MACE-MPA-0 (machine-learned potential) gives intermetallic V$_2$Co$_3$Ni in C2 a cell volume per atom of 11.3 Å3/atom.
r2SCAN+rVV10+SOC gives Y$_4$CN in Imma an average DOS within approximately ±0.4 eV of the Fermi level of 0.722 states/eV per atom.
SevenNet-0 (machine-learned potential) gives intermetallic NiAu$_2$Zn$_3$ in P4/mmm (remark: doubtful: it relaxed to a cell whose proportions differ from the given one's by over 8%) a B$_0$ of 121 GPa.
r2SCAN meta-GGA gives SrSnS$_2$F in P4/nmm an average DOS within approximately ±0.4 eV of the Fermi level of 0.167 states/eV per atom.
DFT (PBEsol) predicts that the (10-10) surface of GaAl2P3 in P31m (11.6 Å film) has an E$_{vac}$ − E$_{CBM}$ of 4.06 eV.
SevenNet-0 (machine-learned potential) predicts that a neutral Rh vacancy (next to 6 Ga, 6 Rh and 2 Sc) in intermetallic ScRh$_6$Ga$_5$ in C2/m (36 atoms per supercell, pure elements as reference) has a ΔE$_f$ of 1.26 eV.
r2SCAN meta-GGA gives ordered Hf$_{0.25}$Zr$_{0.75}$PdGe in Cm a mass per unit volume of 9.145 g/cc, an avg. NN distance r$_{NN}$ of 2.619 Å, a lattice constant a of 15.27 Å, a b of 4.285 Å, a cell length c of 7.419 Å and a β (conventional cell) of 119.1 deg.
r2SCAN meta-GGA gives a Hf dopant on a Ca site in intermetallic Sr$_5$Ca$_2$ in C2/m (1/8 substitution) a ΔE$_{sub}$ of 2.90 eV.
DFT (PBEsol) predicts that the (001) surface of Pt3S2Se2Te2 in C2/m (17.4 Å film) has an average DOS within approximately ±0.2 eV of the Fermi level of 0.355 states/eV per atom.
PBEsol+DMFT gives VZn7 in Fm-3m a largest local d moment surviving at long times in the paramagnet of 1.425 Bohr magnetons and a maximum equal-time d-shell moment of 2.461 Bohr magnetons.
HSE06 hybrid DFT predicts that a C dopant on a N site (site 3 of 5) in ordered Hf$_{0.2}$Zr$_{0.2}$Ti$_{0.6}$N in R3m (x_C = 20%) has an average DOS within approximately ±0.4 eV of the Fermi level of 0.285 states/eV per atom.
r2SCAN meta-GGA gives Ga substituting for Ge in Sc2V2Ge2N in I4/mmm (1 in 10) (remark: doubtful: the cells may differ in a second way, such as a distortion that only some of them made, so their differences needn't come from the stated change) an average DOS within approximately ±0.4 eV of the Fermi level of 0.730 states/eV per atom.
DFT (PBEsol) predicts that a neutral Pd vacancy in cobalt palladium antimonide CoPdSb$_2$ in P$\bar{3}$m1 (36-atom supercell) has an average outward breathing displacement of the defect's nearest neighbours of -0.048 Å and a largest displacement of a host atom of 0.057 Å.
optB88-vdW predicts that ordered AlP$_{0.25}$As$_{0.25}$Sb$_{0.5}$ (11$\bar{2}$0) in P3m1 (4.1 Å thick film) has a calculated smallest direct gap of 1.942 eV.
r2SCAN meta-GGA predicts that the barium cadmium arsenide Ba$_2$CdAs$_2$ in Ibam has a cell volume per atom of 32.9 Å3/atom. As measured, Ba2CdAs2 (Cmc21) has a volume of 32.18 Å³/atom (150 K, diffraction).
HSE06 hybrid DFT predicts that the (001) surface plane of hafnium nickel carbide Hf$_2$NiC in Cmcm (5.1 Å thick film) has a calculated band gap of 0.00 eV.
TM predicts that a Sb dopant on a Te site (3-fold site) in barium yttrium silver telluride BaYAgTe$_3$ in Cmcm (1/18 substitution) (remark: doubtful: it includes the strain energy of another functional's geometry) has a ΔE$_{sub}$ of 1.84 eV.
HSE06 hybrid DFT gives Sr4Ir4Ga2SiGe in I4mm an average DOS within approximately ±0.4 eV of the Fermi level of 0.390 states/eV per atom.
HSE06 hybrid DFT predicts that intermetallic La$_2$PtSn$_2$ (010) in C2/m (4.6 Å thick film) has a work function φ of 2.98 eV.
r2SCAN meta-GGA gives Cr substituting for Co in CoPtF6 in P-31c (25% Cr) a lattice constant a of 4.886 Å, a cell length c of 9.183 Å, an avg. dopant–NN distance (6 neighbors) of 1.914 Å and a per-atom volume change ΔV/V$_0$ of 0.090 %.
DFT (PBEsol) predicts that a Cu dopant on a Fe site (14-fold site) in intermetallic VFe$_4$Al$_3$ in P4/mmm (1/16 substitution) (remark: doubtful) has a net μ$_{spin}$ per cell of 4.513 Bohr magnetons.
PET-OMat-S+D3(BJ) (machine-learned potential) gives NiN$_2$S$_2$ in C2/m a formation energy from the elements of -0.24 eV/atom.
DFT (PBEsol) gives intermetallic Sc$_2$RuNi (110) in Fm$\bar{3}$m (8.9 Å thick film) an average DOS within approximately ±0.2 eV of the Fermi level of 0.687 states/eV per atom.
HSE06 hybrid DFT gives a neutral Ru vacancy (12-fold site) in YRu6As4 in P-6m2 (33-atom cell) an average DOS within approximately ±0.4 eV of the Fermi level of 0.377 states/eV per atom.